DFT results

* Al2Ca2Te5 in P-3m1, no. 164, +0.8% biaxial strain parallel to (0001): r2SCAN+D3(BJ) calculated band gap 0.8 eV
* F2NpO2 in R-3m, no. 166: rVV10+SOC calculated band gap 0.2 eV
* AlAs2Ga3N2 in Pm, no. 6, ε_biax = +2% in the (001) plane, all other strains zero: MS0 calculated band gap 0.0 eV
* Pb7Se3Te4 in R3m, no. 160: r²SCAN calculated band gap 0.8 eV
* KScTe2 in R-3m, on the lattice of RbScTe2: MS1 calculated band gap 1.3 eV
* Cd3PCl3 in Pm: vdW-DF3-opt2 calculated band gap 1.1 eV [measured: Cd3PCl3 (phase not stated): optical gap 2.7 eV (UV-visible absorption)]
* FeNiPt2 in P4/mmm, no. 123: HISS calculated band gap 0.0 eV
* CO2 in P4_2/mnm, no. 136, under an applied pressure of 1.5 GPa: optB88-vdW calculated band gap 6.5 eV
* PdSBr in C2/m, -1.5% biaxial strain in the (001) plane: GW (G0W0@PBE) calculated band gap 1.4 eV
* Cl6GaRu in R-3, no. 148, +3% biaxial strain parallel to (0001): HSE06 calculated band gap 1.7 eV
* Ga2N4SnZn in Pm, no. 6: r2SCAN+rVV10 calculated band gap 0.6 eV
* rorisite (CaClF), -2.4% biaxial strain parallel to (001): DD-r2SCANH calculated band gap 9.4 eV
* β1-AlCu3 in Fm-3m, no. 225: MS1 calculated band gap 0.0 eV
* CTe2 in Cmce, no. 64, under an applied pressure of 4 GPa: HSE06+D3(BJ) calculated band gap 0.0 eV
* CrAl in Fd-3m, +3% biaxial strain in the (110) plane, other dimensions held: evGW0@r2SCAN calculated band gap 0.8 eV
* Bi4Hf5 in I4/m, no. 87, ε_biax = +1.6% in the (001) plane, all other strains zero: HSE06 calculated band gap 0.0 eV
* BaNbO6SrTa in F-43m, no. 216: r²SCAN calculated band gap 0.0 eV
* Nb5W4 in I4/mmm, no. 139, -0.5% biaxial strain parallel to (001): r²SCAN calculated band gap 0.0 eV
* powellite (CaMoO4), sheared by +2.25% between the [110] and [001] axes: evGW0@r2SCAN calculated band gap 6.1 eV [measured: unstrained CaMoO4 (tetragonal scheelite, I41/a): band gap 4.5 eV (single crystal, optical absorption)]
* Ti2WAl2 in C2/m: HSE06 calculated band gap 0.0 eV
* Al4Co5RhTiW in Pmmm, no. 47: optPBE-vdW calculated band gap 0.0 eV
* AuBiCs2 in Cmcm, no. 63, -1.5% biaxial strain parallel to (100): GLLB-SC calculated band gap 2.2 eV
* BaO8Ta3 in P2_1/m, no. 11: HSE06 (remark: doubtful: a missing or small moment may come from starting with too little spin, or none) calculated band gap 0.0 eV
* Li2MgNi3H9 in P-3m1: N12-SX calculated band gap 0.0 eV